First-principles data

Calculations on CrMnPGe (space group P3m1) with r2SCAN (remark: not the ground state) yield a magnetic moment of 0.68 μB per atom.
Calculations on Fe2Cu5Al (space group Pbam) with PBE yield a magnetic moment of 0.00 μB per atom.
With PW91, we obtain for InCrO3 (space group Pna21) (+0.8% biaxial strain in the (100) plane) a magnetic moment of 0.60 μB per atom.
Calculations on Sr3PdVO6 (space group R-3c) with PBE+U yield a magnetic moment of 0.00 μB per atom.
With PBEsol, we obtain for FeCoNi2 (space group Pmm2) ((001) biaxial strain, ε = -1%) a magnetic moment of 1.40 μB per atom.
Calculations on LaBiFe2O6 (space group P4/mmm) with r2SCAN yield a magnetic moment of 0.75 μB per atom.
With PBE+U, we obtain for CaV2GeO6 (space group Cc) a magnetic moment of 0.40 μB per atom.
With PBE+U, we obtain for SrCo2Re2O7 (space group R32) a magnetic moment of 0.00 μB per atom.
Calculations on Mn4PtNi5 (space group P4/mmm) with PBE yield a magnetic moment of 1.71 μB per atom.
With PBE, we obtain for YCrO3 (space group Pnma) (remark: not the ground state) a magnetic moment of 0.60 μB per atom.
With LDA (VWN), we obtain for SnReSe4 (space group P2/m) (remark: doubtful) a magnetic moment of 0.07 μB per atom.
Calculations on Mn2CoPdSb2 (space group R3m) with PBE yield a magnetic moment of 1.20 μB per atom.
With r2SCAN, we obtain for AlCo2Ni (space group P2_1/m) a magnetic moment of 0.85 μB per atom.
With PBEsol, we obtain for KFe2BiAs (space group I4mm) (+2.25% biaxial strain in the (100) plane) a magnetic moment of 0.74 μB per atom.
With PBEsol, we obtain for BaCoHfO4 (space group I4mm) a magnetic moment of 0.21 μB per atom.
With r2SCAN, we obtain for Hg3Co3B4O12 (space group R3) a magnetic moment of 0.14 μB per atom.
With r2SCAN, we obtain for CoPdNi2 (space group R3m) a magnetic moment of 0.91 μB per atom.
With LDA, we obtain for Co3SSe2 (space group P4/nmm) (constrained to the Fe3SSe2 lattice) a magnetic moment of 0.00 μB per atom.
In the lab, CoPt (P4/mmm) at ambient pressure shows a net moment of 1.2 μB/atom. With PBE, we obtain for L10 CoPt (space group P4/mmm) (at 1.5 GPa) a magnetic moment of 1.10 μB per atom.
Calculations on HfZrVS6 (space group P3m1) (on the lattice of HfZrVSe6) with LDA yield a magnetic moment of 0.11 μB per atom.
Calculations on CoPdB (space group Ima2) with PBEsol yield a magnetic moment of 0.21 μB per atom.
Calculations on Bi2RuFeO6 (space group R3) (+3% uniaxial strain along [0001], other dimensions held) with LDA yield a magnetic moment of 0.39 μB per atom.
Calculations on Co3Fe (space group Pm-3m) with PBEsol yield a magnetic moment of 1.87 μB per atom.
Calculations on PrAuCd (space group P6_3/mmc) with PBE yield a magnetic moment of 0.81 μB per atom.